Q: What does r2SCAN give for chalcopyrite ZnGeAs₂ [No. 122]?
A: The volume is 22.5 Å³ per atom.
As measured, it has a volume of 22.40 Å³/atom (diffraction).

Q: What does r2SCAN give for hexagonal ErHg₂ [No. 191]?
A: The energy of formation is -0.46 eV per atom.

Q: What does r²SCAN+rVV10 give for orthorhombic ThNb₂WO₁₀ [No. 35]?
A: The volume is 14.0 Å³ per atom.

Q: What does r2SCAN give for Co7Ni8Ga [P4/mmm]?
A: The net moment is 1.11 μB per atom.

Q: What does r2SCAN give for the (112) surface plane of orthorhombic Sr₂CaGa₈ [No. 71]?
A: The surface energy is 0.89 J/m².

Q: What does r2SCAN give for hexagonal Zr₄B₆Se [No. 187]?
A: The energy of formation is -1.10 eV per atom.

Task: estimate the the Boltzmann equation for a metal (r²SCAN, scaled by Ziman's formula, with PBEsol's spin-orbit correction) result for orthorhombic Y₃BiTe₂ [No. 71].
Answer: phonon-limited resistivity at 77 K by Ziman's formula in r2SCAN, with any correction for spin-orbit coupling 7.41 μΩ cm

Q: What does r2SCAN give for Ba2Th3N4 [P-3m1]?
A: The contrast of the reflectance between polarisations at 633 nm is 17 points and the redness a* less yellowness b* is 13.

Task: estimate the r2SCAN result for SrAgHfTaO6 [P21].
Answer: volume 12.9 Å³ per atom

Q: What does r2SCAN give for the (011) surface of α-SrCN2 [Pnma]?
A: The surface energy is 0.44 J/m².

Task: estimate the r2SCAN result for NiBeSi [P4/nmm].
Answer: energy of formation -0.13 eV per atom

Task: estimate the Boltzmann equation in r²SCAN+rVV10 result for tetragonal CsAsTe [No. 114] (temperature: 300).
Answer: mean lattice thermal conductivity at 300 K by the Boltzmann equation in r2SCAN 0.22 W/(m K), lattice thermal conductivity in its worst direction at 300 K by the Boltzmann equation in r2SCAN 0.14 W/(m K), ratio of the best direction's lattice thermal conductivity to the worst's at 300 K by the Boltzmann equation in r2SCAN 1.81, mean width of the phonons, as a share of their frequency, in r2SCAN with dispersion forces at 300 K 7.3 % and share of the lattice thermal conductivity that is tunnelling between modes in r2SCAN with dispersion forces at 300 K 54 %

Q: What does r2SCAN give for the (110) surface plane of cubic PtHg₄ [No. 229]?
A: The work function is 3.99 eV.

Q: What does r²SCAN+rVV10 give for cubic CoTe [No. 216]?
A: The theoretical least direct gap is 0.84 eV.

Task: estimate the r²SCAN, with independent particles result for TaN [P-62m].
Answer: film's extinction coefficient k at 365 nm 2.25 and film's refractive index n at 365 nm 3.48

Q: What does r²SCAN+U with the gap of HSE06, with independent particles give for rhombohedral Ni₅O₈ [No. 166]?
A: The film's extinction coefficient k at 365 nm is 1.38 and the film's refractive index n at 365 nm is 3.70.

Task: estimate the r2SCAN result for tetragonal La₅Ru₄As₂P₂O₆ [No. 139].
Answer: net moment 0.00 μB per atom

Task: estimate the r²SCAN+rVV10 result for trigonal K₃C₄S [No. 164].
Answer: density 1.66 g/cm³, energy above competing phases 53 meV/atom, cohesive energy 5.03 eV/atom and states at Fermi level 0.16 per eV per atom

Task: estimate the r²SCAN+U result for orthorhombic FeGeO₃ [No. 51].
Answer: largest atomic moment 3.43 μB, magnetisation 0.00 T and lead of parallel spins over the best other order -5 meV per magnetic atom

Q: What does r2SCAN give for orthorhombic MgAlB₄ [No. 71]?
A: The net moment is 0.00 μB per atom.

Q: What does r2SCAN give for orthorhombic MgTi₂ZnAl₄ [No. 47]?
A: The energy above competing phases is 36 meV/atom and the states at Fermi level is 0.32 per eV per atom.

Q: What does r²SCAN+rVV10 give for orthorhombic MgGa₂GeN₄ [No. 31]?
A: The energy of formation is -0.74 eV per atom.

Task: estimate the r²SCANh result for monoclinic Bi₂Ti₂O₇ [No. 9].
Answer: energy of formation -2.41 eV per atom

Q: What does r2SCAN give for trigonal Al₂B₃ [No. 162]?
A: The volume is 9.9 Å³ per atom.

Task: estimate the r2SCAN result for the (01-15) surface plane of rhombohedral NaMgScSe₃ [No. 160] (remark: may be polar).
Answer: surface energy 0.51 J/m²

Task: estimate the strained cells' stresses (r²SCAN+rVV10) result for rhombohedral ZnAlSbTe [No. 160].
Answer: longitudinal modulus, as AMSET was given it 93 GPa

Q: What does r2SCAN give for orthorhombic Nd₄Zn₁₂PbSnGe₄ [No. 25] (remark: 4f moments left out)?
A: The net moment is 0.00 μB per atom.

Q: What does DD-RSH-CAM with spin-orbit coupling give for hexagonal CdCN₂ [No. 194]?
A: The theoretical band gap is 4.63 eV.

Q: What does r²SCAN+rVV10 give for rhombohedral graphite (C) [R-3m]?
A: The mean linear thermal expansion at 300 K in the full quasi-harmonic approximation by r2SCAN is 9.4 10⁻⁶/K, the share of the positive part of the expansion at 300 K that modes with a negative Grüneisen parameter cancel, by r2SCAN is 0.00 % and the product of Young's modulus and the square of r2SCAN's mean linear expansion at 300 K with dispersion forces is 20.1 J/(m³ K²).
When C (diamond, Fd-3m) is measured, the linear thermal expansion coefficient is 1 10⁻⁶/K (below 500 C).

Q: What does r2SCAN give for stannite Cu₂ZnGeSe₄?
A: The net moment is 0.00 μB per atom.

Q: What does r2SCAN give for LiPd2Be15 [R-3m]?
A: The density is 3.60 g/cm³, the energy above competing phases is 31 meV/atom, the cohesive energy is 3.89 eV/atom and the states at Fermi level is 0.14 per eV per atom.

Q: What does a constant relaxation time in r²SCAN with spin-orbit coupling give for monoclinic HfTeS [No. 10] (temperature: 600, doping: 20)?
A: The Seebeck coefficient with 10²⁰ electrons per cm³ at 600 K from the bands alone is -38 μV/K and the Seebeck coefficient with 10²⁰ holes per cm³ at 600 K from the bands alone is 13 μV/K.